Computed values

Compound	Symmetry	measured	Method	Volume [A^3/atom]
Cr2Co3Zn intermetallic	P4/mmm, #123	-	r2SCAN	11.4
thulium chromium chloride TmCrCl6	C2, #5	-	r2SCAN+U+rVV10	25.2
platinum indium antimonide PtInSb	F-43m, #216	-	r2SCAN	22.6
Co2Sn	Pnma	Co2Sn (P63/mmc): volume = 12.62 Å³/atom (diffraction)	r2SCAN	13.8
Y2Pt8As	Amm2	-	r2SCAN	18.4
Fe2Co5Si	Pbam	-	r2SCAN	11.0
B4 Mn3 O12 Sr1	C2, #5	-	r2SCAN+U	10.0
CsK2UF6	R3	-	r2SCAN+U	22.4
Y2RuGa3 intermetallic	P63/mmc, #194	-	r2SCAN	18.6
Ta2PtAl3 intermetallic	R-3m, #166	-	r2SCAN	15.4
Ra2Cu2CmNbO8	P4/mmm, #123	-	r2SCAN+U	13.9
Sc2PtCu intermetallic	P4/mmm, #123	-	r2SCAN	17.3
P1 S2 Sc6	C2/m, #12	-	r2SCAN	21.2
Na3LaY2Te6	C2/m	-	r2SCAN+rVV10	32.1
W2Mo3 intermetallic	I4/mmm, #139	-	r2SCAN	15.7
BaMg9Zn3 intermetallic	C2/m, #12	-	r2SCAN	22.3
Ti6NbIr5	Immm	-	r2SCAN	15.1
O6 Se1 U1	P21/c, #14	volume = 15.43 Å³/atom (diffraction)	r2SCAN	15.7
half-Heusler TbPdBi	-	-	r2SCAN+rVV10	24.6
thallium nickel plutonium sulfide TlNiPu2S4	Cmcm, #63	-	r2SCAN	23.6
magnesium aluminum titanium sulfide Mg2AlTi3S8	R-3m, #166	-	r2SCAN	19.7
Ag2 As1 H1 Se4	P1, #1	-	r2SCAN	23.5
Sr5Mg3	P63/mcm	-	r2SCAN	43.5
ZrFe3 intermetallic	P63/mmc, #194	-	r2SCAN	14.3
As1 Bi1 C2 Nb4	P-6m2, #187	-	r2SCAN	15.5
strontium chromium phosphide Sr3CrP3	Cmce, #64	-	r2SCAN+rVV10	26.4
K2Ba2USe6	C2/m	-	r2SCAN+rVV10	35.5
K2FePuO6	Fm-3m	-	r2SCAN+U	13.1
Pt2Sn5 intermetallic	R-3m, #166	-	r2SCAN	23.8
K1 Rb1 S2 Se1 V1	C2/m, #12	-	r2SCAN+rVV10	29.3
C1 Ni2 Si1 U1	Cmcm, #63	-	r2SCAN	13.1
B2 Fe5 Ge1 Sc2	P4/mbm, #127	-	r2SCAN	11.8